Task: estimate the PET-OMAD-S (machine-learned potential) result for LaScAg2Cd2Sb4 (P3m1) (remark: without LO-TO splitting).
Answer: top optical phonon 179 cm⁻¹

Experiment gives CClN (Pmmn) at ambient pressure a highest zone-centre phonon of 2210 cm⁻¹ (polycrystal, 78 K, Raman).
Q: What does PBEsol+D3(BJ) give for CClN (Pmmn) (at 1.5 GPa) (remark: without LO-TO splitting)?
A: The top optical phonon is 2220 cm⁻¹.

Task: estimate the SevenNet-l3i5 (machine-learned potential) result for MgSc2SnO6 (R3) (remark: without LO-TO splitting).
Answer: top optical phonon 617 cm⁻¹

Measurements on RbAgC2 (P4/mmm) find a highest zone-centre phonon of 1961 cm⁻¹ (powder, Raman).
Task: estimate the PET-MAD-S 1.6 (machine-learned potential) result for RbAgC2 (P42/mmc) (remark: without LO-TO splitting).
Answer: top optical phonon 2025 cm⁻¹